crystal; space group; system; method; result; experimental value
Pd3AuZn4; P4/mmm; (110) slab, 8.2-Å-thick slab; DFT (PBEsol); calculated Eg 0.00 eV; -
powellite (calcium molybdenum oxide); -; (101) slab, 9.5-Å-thick slab; HISS; calculated lowest direct band-gap energy E_dir 6.124 eV; bulk CaMoO4 (tetragonal scheelite, I41/a): band gap = 3.79 eV (powder, UV-vis diffuse reflectance)